compound & symmetry & functional & result & measured \\
\hline
YRuO$_3$ & Pnma & r²SCAN shifted to the HSE06 gap & refractive index at 589 nm (along a) 4.51; refractive index at 589 nm (along b) 4.13; refractive index at 589 nm (along c) 4.46 & - \\
LiAcPH & P4/nmm & r²SCAN shifted to the HSE06 gap & refractive index at 589 nm (across c) 3.40; refractive index at 589 nm (along c) 3.74 & - \\
KTl$_4$I$_5$ & Immm & r²SCAN shifted to the HSE06 gap + SOC & refractive index at 589 nm (along a) 2.53; refractive index at 589 nm (along b) 2.59; refractive index at 589 nm (along c) 2.53 & - \\
Cs$_2$MnICl$_6$ & I4/mmm & r²SCAN+U+rVV10 shifted to the HSE06 gap & refractive index at 589 nm (across c) 1.23; refractive index at 589 nm (along c) 2.24 & - \\
YAuSe$_2$ & Pc & r²SCAN shifted to the HSE06 gap & refractive index at 589 nm (perpendicular to the bc plane) 3.67; refractive index at 589 nm (along b) 4.37; refractive index at 589 nm (along c) 4.78 & - \\
ordered W$_{0.875}$Mo$_{0.125}$Se$_2$ & P$\bar{6}$m2 & r²SCAN+rVV10 shifted to the HSE06 gap & refractive index at 589 nm (across c) 4.74; refractive index at 589 nm (along c) 3.25 & - \\
CsZn2HP2O8 & Cmce & r²SCAN shifted to the HSE06 gap & refractive index at 589 nm (along a) 1.59; refractive index at 589 nm (along b) 1.59; refractive index at 589 nm (along c) 1.58 & - \\
C$_{14}$H$_{14}$F$_2$N$_2$NiO$_{10}$S$_2$ & P$\bar{1}$ & r²SCAN+rVV10 shifted to the HSE06 gap & refractive index at 589 nm (at 22° from b) 1.54; refractive index at 589 nm (at 31° from a) 1.85; refractive index at 589 nm (at 24° from c) 1.90 & - \\
NaPtIO6 & P-31c & r²SCAN shifted to the HSE06 gap & refractive index at 589 nm (across c) 2.23; refractive index at 589 nm (along c) 1.92 & - \\
C$_{10}$H$_8$N$_2$O$_3$S & P$\bar{1}$ & r²SCAN+rVV10 shifted to the HSE06 gap & refractive index at 589 nm (at 22° from b) 1.58; refractive index at 589 nm (at 13° from a) 1.93; refractive index at 589 nm (at 14° from c) 2.22 & - \\
Ta3W(PO4)6 & R3 & r²SCAN+U shifted to the HSE06 gap & refractive index at 589 nm (across c) 1.77; refractive index at 589 nm (along c) 1.75 & - \\
C$_6$H$_8$CuIN$_2$ & P2$_1$/c & r²SCAN+rVV10 shifted to the HSE06 gap & refractive index at 589 nm (at 20° from a) 1.83; refractive index at 589 nm (at 25° from c) 2.10; refractive index at 589 nm (along b) 2.11 & - \\
Rb3LaTm2S6 & C2/m & r²SCAN+rVV10 shifted to the HSE06 gap & refractive index at 589 nm (perpendicular to the ab plane) 2.16; refractive index at 589 nm (along b) 2.27; refractive index at 589 nm (along a) 2.27 & - \\
AgFeOSe & P4/nmm & r²SCAN shifted to the HSE06 gap & refractive index at 589 nm (across c) 2.55; refractive index at 589 nm (along c) 3.53 & - \\
RbCeSiS$_4$ & P2$_1$ & r²SCAN+rVV10 shifted to the HSE06 gap & refractive index at 589 nm (nearly perpendicular to the ab plane) 1.98; refractive index at 589 nm (along b) 2.02; refractive index at 589 nm (at 5° from a) 2.06 & - \\
β′-lithium nickel phosphate & - & r²SCAN+U shifted to the HSE06 gap & refractive index at 589 nm (along a) 1.74; refractive index at 589 nm (along b) 1.75; refractive index at 589 nm (along c) 1.74 & LiNiPO4 (Pnma): refractive index = 1.709 (single crystal, at 632.8 nm, middle principal value, Brewster angle), refractive index = 1.698 (single crystal, at 632.8 nm, least principal value, Brewster angle) \\
CeTiF$_6$ & Immm & r²SCAN+U shifted to the HSE06 gap & refractive index at 589 nm (along a) 1.44; refractive index at 589 nm (along b) 1.44; refractive index at 589 nm (along c) 1.45 & - \\
Ag2In2TeSe3 & C2 & r²SCAN+rVV10 shifted to the HSE06 gap & refractive index at 589 nm (nearly perpendicular to the bc plane) 3.00; refractive index at 589 nm (along b) 3.07; refractive index at 589 nm (at 6° from c) 3.09 & - \\
SrBi$_2$OsO$_8$ & Cmmm & r²SCAN shifted to the HSE06 gap + SOC & refractive index at 589 nm (along a) 0.94; refractive index at 589 nm (along b) 2.31; refractive index at 589 nm (along c) 2.78 & - \\
C$_{19}$H$_{12}$N$_2$O$_2$ & C222$_1$ & r²SCAN+rVV10 shifted to the HSE06 gap & refractive index at 589 nm (along a) 1.64; refractive index at 589 nm (along b) 2.05; refractive index at 589 nm (along c) 2.10 & - \\
C13H8Co2MoO7 & P-1 & r²SCAN+rVV10 shifted to the HSE06 gap & refractive index at 589 nm (at 12° from b) 2.32; refractive index at 589 nm (at 42° from a) 2.37; refractive index at 589 nm (at 28° from c) 2.47 & - \\
Ba3Se2Br2 & C2/m & r²SCAN+rVV10 shifted to the HSE06 gap & refractive index at 589 nm (at 47° from c) 1.93; refractive index at 589 nm (at 32° from a) 1.99; refractive index at 589 nm (along b) 2.00 & - \\
Ra2AcRuO6 & C2/m & r²SCAN shifted to the HSE06 gap & refractive index at 589 nm (along b) 2.32; refractive index at 589 nm (along c) 2.32; refractive index at 589 nm (perpendicular to the bc plane) 2.35 & - \\
Sr$_2$BeO$_3$ & Cmce & r²SCAN shifted to the HSE06 gap & refractive index at 589 nm (along a) 1.81; refractive index at 589 nm (along b) 1.85; refractive index at 589 nm (along c) 1.84 & - \\